Formula, Symmetry, System, Functional, Remark, Result, observed
PdPBr, P2_12_12_1, "(100) biaxial strain, ε = -1%", GGA-PBE, -, first-shell Pd bond distance (max.) 2.631 Å; strain along the (100) plane normal 0.621 %, -
silver copper mercury iodide (AgCuHgI4), P222, "(100) biaxial strain, ε = +2.4%", GGA-PBE, -, lowest zone-center optical phonon frequency (negative if imaginary) 27.94 cm-1, -
Ga2TeSe, R3m, "(0001) biaxial strain, ε = -2%", DFT-LDA, without LO-TO splitting, top zone-centre optical mode 309 cm-1, -
sodium potassium selenide (Na2KSe3), Amm2, -, GGA-PBE, doubtful: the gap is so narrow that the bands may be inverted, electron band mass 0.34 m0, -
zinc-blende CdTe, F-43m, "+2.4% uniaxial strain along [110], other dimensions held", revPBE, -, electron band mass 0.06 m0, "unstrained CdTe (zincblende, F-43m): electron mass 0.1 m_e (300 K)"
ScAlAs2, P3m1, at 4 GPa, HSEsol, -, calculated E_g^dir 2.403 eV, -
PbZn4S5, I-4m2, on the lattice of CdZn4S5, B3LYP, -, calculated E_g^dir 2.998 eV, -
calcium zinc oxide (Ca4ZnO5), R-3m, -, rigid-ion Morse (force field), -, VRH shear modulus G 54.40 GPa; Hill Young's modulus E_H 142.6 GPa; single-crystal elastic constant C11 174.7 GPa; single-crystal elastic constant C12 103.9 GPa; single-crystal elastic constant C13 91.57 GPa; single-crystal elastic constant C33 210.0 GPa, -
Ruddlesden–Popper Li2La2Ti3O10, -, under 4 GPa pressure, GGA-PBEsol, -, cell length a 3.823 Å; c 25.55 Å; crystal density 5.293 g/cm³; mean nearest-neighbor separation 1.961 Å; shortest center-to-vertex distance in the La coordination polyhedron 2.499 Å; first-shell La bond distance (max.) 2.844 Å, "Li2La2Ti3O10 (I4/mmm) at ambient pressure: a = 3.83, c = 26.56 Å (powder X-ray diffraction)"
Li2SbPO6, R-3, -, vdW-DF-C09, -, hole effective mass m_h* harmonically averaged over directions 2.504 m0; VRH shear modulus G 103.8 GPa; Hill Young's modulus E_H 257.5 GPa; single-crystal elastic constant C11 307.1 GPa; single-crystal elastic constant C12 53.08 GPa, -
CoFe, P21/m, -, GGA-PBE, -, calculated electronic band gap 0.00 eV, "CoFe (phase not stated): band gap 0 eV (metallic, no gap)"
Pb2ZrTiO6 (PZT 50/50), Fm-3m, -, MACE-MPA-0 (machine-learned potential), without LO-TO splitting, top zone-centre optical mode 780 cm-1, -
cubic tantalum carbide, -, uniaxial strain ∥ [111]: +1%, GGA-PBE, -, volume 11.3 Å³/atom, unstrained TaC (Fm-3m): volume 11.04 Å³/atom (diffraction)
2H-SiC, P63mc, started as wurtzite, GGA-PBE, -, volume 10.5 Å³/atom, volume 10.34 Å³/atom (diffraction)
Ba2OTe, R-3m, "(11-20) biaxial strain, ε = +1.5%", SevenNet-0 (machine-learned potential), -, volume 31.7 Å³/atom, "unstrained Ba2OTe (P4/nmm): volume 31.49 Å³/atom (200 K, diffraction)"
Cd2SeTe, C2, -, PBE+D3, -, calculated electronic band gap 0.62 eV, -
silver tin arsenide (AgSnAs), P4_2/mmc, -, GGA-PBEsol, -, enthalpy of formation 0.23 eV per atom, -
MnFe3 intermetallic, P2/m, shear strain of +3.38% between the [001] and [010] directions, GGA-PBEsol, -, magnetization M 1.75 μB/atom, -
Ti4CN3, Cmmm, -, DFT-LDA, -, enthalpy of formation -2.09 eV per atom, -
matlockite PbFCl, -, uniaxial strain ∥ [001]: -4.5%, GGA-PBEsol, -, "total energy per atom referenced to zero strain 5.476 meV per atom; uniaxial stress (+ tensile, − compressive) -1.972 GPa", -
magnesium mercury zinc telluride (MgHgZn2Te4), P-4m2, -, PBE+D3, -, hole effective mass m_h* harmonically averaged over directions 0.195 m0, -
Cu3In intermetallic, Pm-3m, at the lattice parameters of Cu3Ge, WC, -, N(E) within ~0.2 eV of E_F 0.275 states/eV per atom; ⟨v_F⟩ 11.94 10⁵ m/s, -
strontium vanadium arsenide (SrVAs2), P2_1/c, -, vdW-DF-cx, -, volume 26.4 Å³/atom, -
NaCl-type thorium mononitride, -, -, rVV10, -, bulk modulus B 173 GPa, bulk modulus 175 GPa (high-pressure X-ray diffraction)